Simulation summary

MoS2, nanosheet, in-plane ε_xx = ε_yy = +4% by DFT (PBE) → computed band gap 0.8 eV
orthorhombic CaBr2 by GW (G0W0 from PBE) → computed band gap 6.8 eV
NaZnAs (P4/nmm), +0.75% biaxial strain in the (001) plane by DFT (LDA) → computed band gap 0.6 eV
tetragonal TiHfMg2O6 (I4mm) by DFT (PBE) → computed band gap 2.9 eV
monoclinic AlMgSe2I (P2/m), shear strain of +3.6% between the [001] and [010] directions by GW (G0W0 from PBEsol) → computed band gap 2.1 eV
rutile GeO2 (P42/mnm), input structure in space group 58, Pnnm by HSE06@PBE → computed band gap 3.0 eV [lab value: band gap 4.68 eV (rutile, 10 K, optical absorption)]
hexagonal B2NP (P-6m2), P = 3 GPa by GFN1-xTB (tight binding) (remark: doubtful: it relaxed to a cell whose proportions differ from the given one's by over 8%) → computed band gap 0.0 eV
Ba3HfTi2O9 (Pmm2), +2.4% biaxial strain in the (100) plane by DFT (PBE) → computed band gap 2.1 eV